According to DFT-PBE, CsCl-type TiRu (under biaxial strain of +1.2% in the (111) plane) has a density of electronic states g(E) within roughly 0.2 eV on either side of the Fermi level of 0.275 states/eV per atom, an avg. Fermi velocity vF of 6.193 10⁵ m/s, a total energy per atom referenced to zero strain of 3.477 meV/atom and a ⟨σ∥⟩ (tension positive) of 3.861 GPa.
At the rev-vdW-DF2 level, orthorhombic ordered RuCl1.5Br1.5 [Amm2, #38] (+2% axial strain in the [100] direction) shows a density of electronic states g(E) within roughly 0.2 eV on either side of the Fermi level of 0.768 states/eV per atom, a total energy per atom referenced to zero strain of 2.667 meV/atom and a uniaxial stress (tension positive) of 1.842 GPa.
According to DFT-PBE, La2IrSn4 [Amm2] (+1% biaxial strain in the (010) plane) has a density of electronic states g(E) within roughly 0.2 eV on either side of the Fermi level of 0.577 states/eV per atom, a total energy per atom referenced to zero strain of 1.777 meV/atom and a ⟨σ∥⟩ (tension positive) of 1.054 GPa.
According to HSEsol, trigonal copper indium aluminum oxide (Cu2InAlO4) [P-3m1, #164] has a computed direct gap Eg,dir of 3.270 eV.
According to PET-OMat-S+D3(BJ) (machine-learned potential), BiAgSeTe [R3m] has a lowest zone-center optical phonon frequency (negative if imaginary) of 68.04 1/cm.
At the PET-MAD-S 1.6 (machine-learned potential) level, Al3As2Sb [P3m1] (on the lattice of Ga3As2Sb) shows a lowest zone-center optical phonon frequency (negative if imaginary) of 54.78 1/cm.
According to DFT-PBEsol, orthorhombic ordered Hf0.25Ti0.75N [Cmmm, #65] has a cell volume per atom of 9.9 Å³/atom.
According to DFT-HSE06, orthorhombic silica [Pna2_1, #33] ([100], [010] shear strain component = +1.5%) has a computed band gap of 7.42 eV. Experimentally, unstrained SiO2 (phase not stated) has a band gap of 9.0 eV (300 K).
At the rVV10 level, trigonal platinum disulfide [P-3m1, #164] (under biaxial strain of -1% in the (0001) plane) (remark: without LO-TO splitting) shows a top zone-centre optical mode of 322 1/cm. Measurements on PtS2 (P-3m1) find a highest zone-centre phonon of 343 cm⁻¹ (film, Raman).
At the PBE+U level, monoclinic Cr2SeO5 [C2/m, #12] shows a net magnetization of 0.00 μB per atom.
At the PBE+rVV10L level, a two-dimensional structure of chromium diselenide shows a net magnetization of 0.71 μB per atom.
At the HSE06@PBE level, a sheet of GeSb2Se4 (-0.75% biaxial strain in its plane) (remark: doubtful: the step to a band edge, which was taken from another method's bands, may not hold here) shows a VBM depth below vacuum of 5.81 eV.